Computed values

Calculations on orthorhombic PtCd4 in Ccce with PBEsol (remark: doubtful) yield a volume per atom of 22.9 A^3/atom.

Calculations on trigonal Hg5ZnSTe5 in P3m1 with Stillinger-Weber (force field) yield a volume per atom of 31.1 A^3/atom.

Calculations on hexagonal ordered GaSe0.75S0.25 in P63mc with PET-OMAD-S+D3(BJ) (machine-learned potential) yield a volume per atom of 22.2 A^3/atom.

With HSE06, we obtain for rhombohedral PtNi2Ge4 in R-3m a volume per atom of 15.2 A^3/atom.

Calculations on orthorhombic carbon tetrafluoride in Cmc21 with r2SCAN+D3(BJ) yield a volume per atom of 12.2 A^3/atom. When CF4 (C2/c) is measured, the volume is 13.28 Å³/atom (diffraction).

With HSE06, we obtain for rock-salt tin arsenide in Fm-3m a volume per atom of 23.6 A^3/atom.

Calculations on Ge2BiSc3Te8 in Pm (+1.5% uniaxial strain along [010]) with r2SCAN+rVV10 yield a volume per atom of 30.6 A^3/atom.

With PBEsol, we obtain for Ga4BP5 in R3m (at 6 GPa) a volume per atom of 17.4 A^3/atom.